Calculations on ZrMo₃Se₂Te₆ (No. 156) with rVV10 yield an average volume per atom of 26.3 Å^3/atom. Calculations on In4NP2As (P-4m2) with DFT-LDA yield an average volume per atom of 22.7 Å^3/atom. Calculations on LaSc2H3At6 (Cm) with HSE06+D3(BJ) yield an average volume per atom of 25.7 Å^3/atom. With mBEEF, we obtain for BaIn₂ intermetallic (No. 74) an average volume per atom of 32.8 Å^3/atom. With r2SCAN meta-GGA, we obtain for Lu₆P₃TeSe₂ (No. 12) an average volume per atom of 22.4 Å^3/atom. With GGA-PBEsol, we obtain for BaCa2O3 (Immm) an average volume per atom of 16.5 Å^3/atom. Calculations on Tl₄InP₃S₃ (No. 25) with GGA-PBEsol yield an average volume per atom of 27.5 Å^3/atom. Calculations on IrPdCuAl (F-43m) (+0.5% uniaxial strain along [110]) with GAM yield an average volume per atom of 13.8 Å^3/atom. Calculations on Ca₄Cu₃AuGa₂ intermetallic (No. 8) (-1% biaxial strain parallel to (001)) with PET-MAD-S 1.6 (machine-learned potential) yield an average volume per atom of 20.9 Å^3/atom. Calculations on Pb₄CdS₃Se₂ (No. 107) (+1.5% biaxial strain parallel to (110)) with MACE-MPA-0 (machine-learned potential) yield an average volume per atom of 27.9 Å^3/atom. Calculations on AuAgIn₄ intermetallic (No. 123) with GGA-PBEsol yield an average volume per atom of 23.4 Å^3/atom. With PET-OMat-S+D3(BJ) (machine-learned potential), we obtain for Ga2I3Br (C2) an average volume per atom of 39.3 Å^3/atom. Calculations on the zirconium titanium arsenide ZrTiAs (No. 139) (at 5 GPa) with rMS-RPBEl yield an average volume per atom of 17.1 Å^3/atom. With r2SCAN+SOC, we obtain for the strontium indium iodide SrIn₂I₄ (No. 12) (at 1 GPa) an average volume per atom of 40.9 Å^3/atom. With HSE06 hybrid DFT, we obtain for the scandium aluminum nitride Sc₃AlN₄ (No. 221) (uniaxial strain ∥ [001]: -2.25%) an average volume per atom of 10.6 Å^3/atom. Calculations on SnGeSi₄ (No. 156) with r2SCAN+rVV10 yield an average volume per atom of 22.6 Å^3/atom. Calculations on CdHgSeTe (No. 6) (uniaxial strain ∥ [001]: -1.6%) with Stillinger-Weber (force field) yield an average volume per atom of 30.6 Å^3/atom. With HISS, we obtain for In2Ga2AsSbP2 (Pm) (at 0.5 GPa) an average volume per atom of 25.0 Å^3/atom. Calculations on TiSi₃C₄ (No. 160) (at 4 GPa) with GFN1-xTB (tight binding) yield an average volume per atom of 11.1 Å^3/atom. Calculations on SnGeSe₄ (No. 112) with GGA-PBEsol yield an average volume per atom of 28.2 Å^3/atom. With GGA-PBEsol, we obtain for the barium calcium selenide Ba₂CaSe₃ (No. 164) an average volume per atom of 31.6 Å^3/atom. With PET-OMat-S (machine-learned potential), we obtain for the lithium strontium arsenide LiSrAs (No. 129) an average volume per atom of 23.6 Å^3/atom. In the lab, LiSrAs (Pnma) shows a volume of 23.13 Å³/atom (295 K, diffraction). Calculations on Sc3GaAlN5 (R3m) with GGA-PBEsol yield an average volume per atom of 12.9 Å^3/atom. With HSE06 hybrid DFT, we obtain for the cobalt bismuth sulfide CoBiS (No. 31) (+0.75% biaxial strain parallel to (010)) an average volume per atom of 18.3 Å^3/atom.